Computed values

With WC, we obtain for DyCa2S3 [P-3m1, #164] a magnetic moment of 0.74 Bohr magnetons per atom.
Calculations on Heusler AlCo2Ti with GGA-PBEsol yield a magnetic moment of 0.24 Bohr magnetons per atom. When it is measured, the saturation moment per atom is 0.185 μB.
Calculations on NiAg4 [C2/m, #12] with LDA (remark: doubtful) yield a magnetic moment of 0.00 Bohr magnetons per atom.
Calculations on WDyO4 [Cmmm, #65] with PBEsol+SOC yield a magnetic moment of 0.66 Bohr magnetons per atom.
Calculations on MoRb2Cl4Br2 [I4/mmm, #139] with BEEF-vdW yield a magnetic moment of 0.22 Bohr magnetons per atom.
Calculations on GaFe2MoN [P4/mmm, #123] with mBEEF yield a magnetic moment of 0.79 Bohr magnetons per atom.
Calculations on B2 PdMn ([110]–[001] shear strain: +1.8%) with r²SCAN (remark: not the ground state) yield a magnetic moment of 2.28 Bohr magnetons per atom.
With LDA (VWN), we obtain for Nb3Ti2N5 [P-6m2, #187] a magnetic moment of 0.00 Bohr magnetons per atom.
Calculations on L12 Ni3Co [Pm-3m] with AM05+SOC yield a magnetic moment of 0.91 Bohr magnetons per atom. As measured, Ni3Co (alloy, Fm-3m) has a saturation moment per atom of 0.9625 μB (magnetic induction).
Calculations on FeTa5 [P4/mmm, #123] ((100) biaxial strain, ε = -1.2%) with r2SCAN+rVV10 yield a magnetic moment of 0.10 Bohr magnetons per atom.
With LDA, we obtain for CuFe2MnN [P4/mmm, #123] a magnetic moment of 1.20 Bohr magnetons per atom.
Calculations on PtV2S4Se2 [P3m1, #156] (fixed Sn2PtS4Se2 cell) with LDA yield a magnetic moment of 0.25 Bohr magnetons per atom.
Calculations on spinel Ni2GeO4 with mTASK yield a magnetic moment of 0.57 Bohr magnetons per atom.
With r²SCAN, we obtain for GaIr3YGd [R3m, #160] (external pressure of 8 GPa) a magnetic moment of 1.19 Bohr magnetons per atom.
With HSE, we obtain for WRuCo2 [I-4m2] a magnetic moment of 0.92 Bohr magnetons per atom.
Calculations on MoNa2F5 [P4/mmm, #123] with DSH (remark: not the ground state) yield a magnetic moment of 0.38 Bohr magnetons per atom.